DFT results

Ni3V2O8 [Cmce]
functional: PBE0
E_f: -2.06 eV/atom

BaEr2ZnO5 [Pnma]
functional: PBEsol
E_f: -3.01 eV/atom

hexagonal LiIO3
functional: BLYP
E_f: -0.91 eV/atom
experiment: formation enthalpy = -122.35 kcal/mol (298 K)

smithsonite (ZnCO3) [R-3c]
functional: MS2
E_f: -1.40 eV/atom
experiment: formation enthalpy = -194.2 kcal/mol, or -1.684 eV/atom (precipitated)

PbAlO(BO3) [Pnma]
functional: vdW-DF2
E_f: -2.60 eV/atom

Ba3V4O13 [C2/c]
functional: r2SCAN+D4
E_f: -2.99 eV/atom

orthorhombic BaH2
functional: SCAN
E_f: -0.64 eV/atom
experiment: formation enthalpy = -171.2 kJ/mol (298 K)

EuB6 [Pm-3m]
functional: PBE+D3
E_f: -0.50 eV/atom

NbI5 [P-1]
functional: HSE06+D3
E_f: -0.44 eV/atom
experiment: NbI5 (phase not stated): formation enthalpy = -268.6 kJ/mol (298 K)

delta-TiH2
functional: PBE+D3
E_f: -0.56 eV/atom
experiment: formation enthalpy = -130.3 kJ/mol, or -0.4502 eV/atom (reaction calorimetry with H2 gas at 323 K)

monoclinic NaNiO2
functional: rev-vdW-DF2
E_f: -1.26 eV/atom

orthorhombic BiNbO4
functional: HSE06
E_f: -2.14 eV/atom

monoclinic TaNi3
functional: LAK
E_f: -0.23 eV/atom

Na2In2SiS6 [Cc]
functional: PBE0
E_f: -0.98 eV/atom

WOCl4 [I4]
functional: r2SCAN+rVV10
E_f: -1.44 eV/atom
experiment: formation enthalpy = -671.11 kJ/mol, or -1.1593 eV/atom (single crystal, 298.15 K, solution calorimetry)

monoclinic double perovskite Sr2YbNbO6
functional: RPBE
E_f: -2.76 eV/atom

ThSi2-type BaGe2 [I41/amd]
functional: PBE
E_f: -0.52 eV/atom

ScMn2 Laves phase
functional: optB86b-vdW
E_f: -0.19 eV/atom

rock salt TmAs [Fm-3m]
functional: RPBE
E_f: -1.45 eV/atom
experiment: formation enthalpy = -72.8 kcal/mol, or -1.58 eV/atom (NaCl structure)

monoclinic ZnWO4
functional: HSE06
E_f: -1.96 eV/atom
experiment: formation enthalpy = -2.134 eV/atom (298 K)

KCl
functional: r2SCAN+rVV10
E_f: -2.29 eV/atom
experiment: formation enthalpy = -436 kJ/mol, or -2.26 eV/atom (NaCl type)

AlO(OH) [Pmn21]
functional: PBE0
E_f: -2.37 eV/atom
experiment: AlO(OH) (boehmite, Cmcm): formation enthalpy = -987.4 kJ/mol (298 K)

B1 LaTe
functional: r2SCAN, corrected for spin-orbit coupling
E_f: -1.83 eV/atom
experiment: formation enthalpy = -279.2 kJ/mol (298 K, Knudsen effusion mass spectrometry)

cubic Ag3PO4
functional: r2SCAN
E_f: -1.19 eV/atom
experiment: formation enthalpy = -1005 kJ/mol (298 K)